Simulation summary

- tetragonal TaZrCa$_2$O$_6$ [P4/mmm]: GGA-PBEsol (remark: without LO-TO splitting) highest-frequency Γ mode without LO–TO splitting 766 cm-1
- monoclinic FeCsTe$_2$ [C2/c]: PET-OMat-S (machine-learned potential) (remark: without LO-TO splitting) highest-frequency Γ mode without LO–TO splitting 239 cm-1
- cubic BaTiO3 [Pm-3m]: GGA-PBEsol (remark: without LO-TO splitting) highest-frequency Γ mode without LO–TO splitting 464 cm-1 [lab value: BaTiO3 (P4mm): highest zone-centre phonon 519 cm⁻¹ (polycrystal, Raman)]
- tetragonal AlIn$_2$SbAs$_2$ [I$\bar{4}$m2], -1% biaxial strain in the (001) plane: PET-OMat-S (machine-learned potential) (remark: without LO-TO splitting) highest-frequency Γ mode without LO–TO splitting 324 cm-1
- IrO6Sr2Zr [P4/mmm, tetragonal]: SevenNet-0 (machine-learned potential) (remark: without LO-TO splitting) highest-frequency Γ mode without LO–TO splitting 727 cm-1
- monoclinic Sb$_4$P$_3$Cl$_3$ [Cm]: MACE-MPA-0 (machine-learned potential) (remark: without LO-TO splitting) highest-frequency Γ mode without LO–TO splitting 351 cm-1
- diamond (carbon), -1% biaxial strain in the (001) plane: GGA-PBE (remark: without LO-TO splitting) highest-frequency Γ mode without LO–TO splitting 1316 cm-1 [lab value: unstrained C (diamond, Fd-3m): highest zone-centre phonon 1332 cm⁻¹ (single crystal, T2g, Raman)]
- tetragonal Al$_2$AsSb [P$\bar{4}$m2]: PET-OMat-S (machine-learned potential) (remark: without LO-TO splitting) highest-frequency Γ mode without LO–TO splitting 348 cm-1
- SnSrHf2O6 [Amm2]: MACE-MPA-0 (machine-learned potential) (remark: without LO-TO splitting) highest-frequency Γ mode without LO–TO splitting 751 cm-1
- hexagonal GaLuO$_3$ [P6$_3$/mmc], -2.4% uniaxial strain along [1-100]: GGA-PBEsol (remark: without LO-TO splitting) highest-frequency Γ mode without LO–TO splitting 696 cm-1
- hexagonal Co$_2$PBr [P$\bar{6}$m2], -1% biaxial strain in the (0001) plane: GGA-PBEsol (remark: without LO-TO splitting) highest-frequency Γ mode without LO–TO splitting 434 cm-1
- orthorhombic Zr$_2$SrCaO$_6$ [Amm2]: SevenNet-0+D3(BJ) (machine-learned potential) (remark: without LO-TO splitting) highest-frequency Γ mode without LO–TO splitting 789 cm-1
- tetragonal NbTaAg$_2$O$_6$ [P4/m]: MACE-MPA-0 (machine-learned potential) (remark: without LO-TO splitting) highest-frequency Γ mode without LO–TO splitting 828 cm-1
- trigonal Al$_2$YN$_3$ [P3m1]: GGA-PBE (remark: without LO-TO splitting) highest-frequency Γ mode without LO–TO splitting 759 cm-1
- orthorhombic WTiAs$_2$ [Imm2]: PET-OMat-S (machine-learned potential) (remark: without LO-TO splitting) highest-frequency Γ mode without LO–TO splitting 322 cm-1
- tetragonal SnO$_2$ (stannic oxide) [P4$_2$/nmc]: rigid-ion Morse (force field) (remark: without LO-TO splitting) highest-frequency Γ mode without LO–TO splitting 763 cm-1 [lab value: SnO2 (rutile, P42/mnm): highest zone-centre phonon 779.5 cm⁻¹ (powder, 80 K, Raman spectroscopy)]
- LuTaO4 [P21]: MACE-MPA-0 (machine-learned potential) (remark: without LO-TO splitting) highest-frequency Γ mode without LO–TO splitting 776 cm-1
- hexagonal Ti$_2$LaCsSe$_6$ [P$\bar{6}$m2]: PET-OMat-S (machine-learned potential) (remark: without LO-TO splitting) highest-frequency Γ mode without LO–TO splitting 344 cm-1
- GeSi3 [R3m], +2.4% biaxial strain in the (0001) plane, other dimensions held: GGA-PBEsol (remark: without LO-TO splitting) highest-frequency Γ mode without LO–TO splitting 465 cm-1 [lab value: Si0.75Ge0.25 (diamond-type random alloy, Fd-3m): highest zone-centre phonon 502 cm⁻¹ (film, 300 K, Raman scattering)]
- trigonal HgCdS$_2$ [P3m1], +1.6% biaxial strain in the (10-10) plane: Stillinger-Weber (force field) (remark: without LO-TO splitting) highest-frequency Γ mode without LO–TO splitting 365 cm-1
- trigonal CuNiCo [P3m1]: EAM (force field) (remark: without LO-TO splitting) highest-frequency Γ mode without LO–TO splitting 271 cm-1
- tetragonal TiNi (nickel titanium) [P4/mmm]: GGA-PBE (remark: without LO-TO splitting) highest-frequency Γ mode without LO–TO splitting 209 cm-1
- tetragonal ZnAgZrC$_2$ [I$\bar{4}$m2], -2.4% biaxial strain in the (001) plane, other dimensions held: GGA-PBE (remark: without LO-TO splitting) highest-frequency Γ mode without LO–TO splitting 643 cm-1
- Ga2AlP3 [I-4m2], +1.5% biaxial strain in the (001) plane, other dimensions held: GGA-PBEsol (remark: without LO-TO splitting) highest-frequency Γ mode without LO–TO splitting 429 cm-1
- trigonal Zn$_3$CdS$_3$Se [P3m1], +1.5% biaxial strain in the (0001) plane: PET-OMat-S (machine-learned potential) (remark: without LO-TO splitting) highest-frequency Γ mode without LO–TO splitting 317 cm-1
- Ta2O5 [Cmmm], at 2.5 GPa: GGA-PBEsol (remark: without LO-TO splitting) highest-frequency Γ mode without LO–TO splitting 873 cm-1
- LiBO2 [P21/c], -2.25% uniaxial strain along [001], other dimensions held: GGA-PBEsol (remark: without LO-TO splitting) highest-frequency Γ mode without LO–TO splitting 1469 cm-1
- monoclinic Zr$_2$Cd$_2$P$_3$Cl$_3$ [C2/m]: SevenNet-0+D3(BJ) (machine-learned potential) (remark: without LO-TO splitting) highest-frequency Γ mode without LO–TO splitting 341 cm-1
- tetragonal AlCoRuNb [P4mm], +2% uniaxial strain along [001], other dimensions held: SevenNet-0 (machine-learned potential) (remark: doubtful: it relaxed to a cell whose proportions differ from the given one's by over 8%; without LO-TO splitting) highest-frequency Γ mode without LO–TO splitting 290 cm-1
- cubic InSb (indium(III) antimonide) [Pa$\bar{3}$]: revPBE (remark: without LO-TO splitting) highest-frequency Γ mode without LO–TO splitting 155 cm-1 [lab value: InSb (F-43m): highest zone-centre phonon 184.8 cm⁻¹]
- monoclinic Ni$_2$Co$_4$Ru [Cm]: PET-OMat-S (machine-learned potential) (remark: without LO-TO splitting) highest-frequency Γ mode without LO–TO splitting 259 cm-1
- Sc6InAlN8 [P-42m]: PET-OMAD-S (machine-learned potential) (remark: without LO-TO splitting) highest-frequency Γ mode without LO–TO splitting 671 cm-1